Calculated properties

ScAlB$_2$N$_4$ in Pm
functional: LDA
energy of formation: -1.37 eV per atom

δ-TiH$_2$, Fe incorporated on the Ti sublattice, 1 in 8
functional: r²SCAN
density of states within about 0.4 eV of the Fermi level: 0.423 states/eV per atom
spin polarisation near the Fermi level: -26.05 %
net spin moment of the cell: 1.682 μB
largest spin moment on one atom: 2.737 μB

LaCuSb$_2$(100) surface in P4/nmm, 4.4 Å film
functional: r²SCAN
work function: 4.24 eV

GeSn5N8 in Pm
functional: PET-OMAD-S (machine-learned potential)
energy of formation: 0.16 eV per atom

3R-MoSe$_2$, sheet, 3 layers
functional: HSE06@PBE
remark: doubtful
ionization potential: 4.98 eV

L12 CuNi$_3$
functional: PBEsol
volume: 10.6 Å³ per atom

W$_3$MoSe$_4$Te$_4$ in P3m1, neutral Se vacancy defect (site 1 of 4), 36-atom cell
functional: rev-vdW-DF2
mean outward shift of the defect site's first shell of neighbours: -0.135 Å
largest shift of a host atom: 0.148 Å

Sr$_2$ZrTiO$_6$ in I4/m, N incorporated on the O sublattice (6-fold site), 4.17% N
functional: mBJ
net spin moment of the cell: 1 μB
largest spin moment on one atom: 0.673 μB

L11 PtCu(11-20) surface in R-3m, 5.5 Å film
functional: PBE
surface energy: 1.85 J/m²

LiMg$_7$(11-20) surface in P-6m2, 4.8 Å film
functional: PBEsol
surface energy: 0.80 J/m²

SnSi$_5$N$_8$ in Pm
functional: PET-OMat-S (machine-learned potential)
shear modulus (Hill average): 87.97 GPa
Young's modulus (Hill average): 226.2 GPa
Poisson's ratio (Hill average): 0.285
Vickers hardness (empirical estimate): 13.28 GPa

rock-salt NaBr
functional: r²SCAN
remark: doubtful: it includes the strain energy of another functional's geometry
energy of formation: -1.91 eV per atom
lab value: formation enthalpy -86 kcal/mol (298 K)

CuAu-ordered InGaSb$_2$ in P-4m2
functional: PBEsol
lattice constant a: 4.459 Å
lattice constant c: 6.346 Å
density: 5.634 g/cm³
mean distance to the nearest neighbour: 2.706 Å
mean distance from Ga to its 4 nearest neighbours: 2.675 Å

TiO$_2$, (110) film, about 13 Å thick
functional: WC
calculated band gap: 2.12 eV

SnSiC$_2$ in P3m1
functional: optB86b-vdW
calculated widest gap near the Fermi level: 1.038 eV
calculated gap between filled and empty levels: 1.038 eV

Co3InSnS2 in R-3m, Sb substituting for Sn, 1 in 4
functional: PBE
largest spin moment on one atom: 0.094 μB

HfNb$_3$S$_8$ in P-3m1, sheet, 2 layers
functional: PBE
density of states within about 0.2 eV of the Fermi level: 0.454 states/eV per atom

BaSrZrTiO6 in F-43m
functional: PBE
volume: 13.7 Å³ per atom

ZnSe
functional: rev-vdW-DF2
highest zone-centre vibration of the computed cell: 198.9 cm⁻¹

Ba$_2$HfZrO$_6$ in P4/mmm, F incorporated on the O sublattice (next to 2 Zr), 1 in 18
functional: PBE
remark: doubtful
net spin moment of the cell: 0.221 μB
largest spin moment on one atom: 0.043 μB

AgCl(10-10) surface in P6$_3$mc, 10.9 Å film
functional: RPBE+D3
electron affinity: 4.71 eV
lab value: AgCl (Fm-3m): electron affinity 3 eV

Sc$_2$In$_2$AlN$_5$(010) surface in Imm2, 4.6 Å film
functional: SevenNet-0 (machine-learned potential)
surface energy: 0.64 J/m²

RbAu in Pm-3m
functional: HSEsol
calculated band gap: 0.45 eV

tetragonal SrTiO$_3$(100) surface, 11.1 Å film
functional: PBE
ionization potential: 6.17 eV
lab value: SrTiO3 (cubic perovskite, Pm-3m): ionisation energy 7.5 eV ((001) face, photoelectron spectroscopy)

M'-YTaO$_4$(010) surface in P2/c, 5.5 Å film
functional: PBE
calculated band gap: 4.68 eV
lab value: bulk YTaO4 (P2/c): band gap 5.1 eV (powder, absorption edge and luminescence excitation)

GaAl$_4$As$_5$ in R3m
functional: SevenNet-l3i5 (machine-learned potential)
volume: 23.7 Å³ per atom

InAlB$_2$P$_4$ in R3m, neutral In vacancy defect, 32-atom cell
functional: PW91
density of states within about 0.4 eV of the Fermi level: 0.150 states/eV per atom

InGaSe$_2$ in Pm, sheet, 2 layers
functional: PBE+D3(BJ)
calculated band gap: 1.18 eV

Sb$_2$Te$_3$ in Immm
functional: PBEsol
volume: 30.6 Å³ per atom
lab value: Sb2Te3 (R-3m): volume 31.24 Å³/atom (diffraction)

SnSi$_4$C in P3m1, neutral Sn antisite on the Si site (next to 1 Si and 3 Sn), under -1.6% of biaxial strain in the (0001) plane (on the ordered crystal's own axes), 24-atom cell, from the pure elements
functional: LDA
remark: doubtful: it includes the strain energy of another functional's geometry
defect formation energy: 0.51 eV

TiMoN2 in P-3m1, (10-10) surface, 4.9 Å film
functional: r²SCAN+SOC
remark: doubtful: it includes the strain energy of another functional's geometry
surface energy: 1.98 J/m²

Mg$_{12}$Zn$_{12}$S$_{11}$ClSe$_{12}$ in P3m1
functional: PBEsol
calculated widest gap near the Fermi level: 1.419 eV
calculated gap between filled and empty levels: 0.000 eV